First-principles data

DFT-PBEsol gives hexagonal Y₃RhIn₂Al₃ (P-62m) a K_0 of 86 GPa.
PET-OMAD-S (machine-learned potential) predicts that RbSrMg4 (F-43m) has a K_0 of 19 GPa.
PET-OMat-S (machine-learned potential) predicts that monoclinic MgHgZnCdTe₄ (Cm) has a K_0 of 36 GPa.
MACE-MPA-0 (machine-learned potential) gives tetragonal LaY₄LiS₈ (I-4) a K_0 of 75 GPa.
DFT-PBEsol gives tetragonal CaZn₃O₄ (P-4m2) a K_0 of 125 GPa.
DFT-PBEsol predicts that hexagonal sodium phosphide (P6₃/mmc) has a K_0 of 27 GPa. As measured, Na3P (P63/mmc) has a bulk modulus of 26.5 GPa (hexagonal Na3As-type, powder, 300 K, XRD pressure-volume data).
DFT-PBEsol gives monoclinic CuAu₇Ag₂ (C2) a K_0 of 162 GPa.
HSE12s gives tetragonal SrAg₂Ga₂ (I4/mmm) a K_0 of 54 GPa.
PET-OMAD-S (machine-learned potential) gives Sc5Al3N8 (Pmmm) a K_0 of 215 GPa.
DFT (r2SCAN) gives monoclinic gallium niobate (C2/m) a K_0 of 189 GPa.
DFT-PBEsol predicts that tetragonal Hf₄AuGa (I422) has a K_0 of 135 GPa.
PET-OMAD-S (machine-learned potential) gives cubic Ca₄H₅F₃ (P-43m) a K_0 of 66 GPa.
PET-OMAD-S (machine-learned potential) predicts that trigonal cesium zirconium bromide (P-3m1) has a K_0 of 12 GPa.
DFT-PBEsol gives orthorhombic TiRu₂PtAl₂ (Cmmm) a K_0 of 223 GPa.
DFT-PBEsol predicts that tetragonal Ba₃Ga₂O₆ (I4/mmm) has a K_0 of 107 GPa.
PET-OMAD-S (machine-learned potential) gives hexagonal La₂PtZnSi₂ (P-6m2) a K_0 of 83 GPa.
DFT-PBEsol gives monoclinic Cd₃Hg₃Se₂Te₃S (Cm) a K_0 of 46 GPa.
PET-OMAD-S (machine-learned potential) gives ScInAl2N4 (R-3m) a K_0 of 214 GPa.
PET-OMAD-S (machine-learned potential) predicts that cubic MgYCu₂ (Fm-3m) has a K_0 of 73 GPa.
DFT (r2SCAN) predicts that monoclinic Mg₃Cu₆Al₂Ga (C2/m) has a K_0 of 102 GPa.
PET-OMAD-S (machine-learned potential) gives cubic MgHg₃Te₄ (P-43m) a K_0 of 36 GPa.
DFT-PBEsol predicts that orthorhombic BeHgS₂ (Pmc2₁) has a K_0 of 75 GPa.
GFN1-xTB (tight binding) gives trigonal Ga₅In₃P₈ (P3m1) a K_0 of 71 GPa.
hybrid DFT (HSE06) gives Sc3TlIn2Te6 (C2/m) a K_0 of 34 GPa.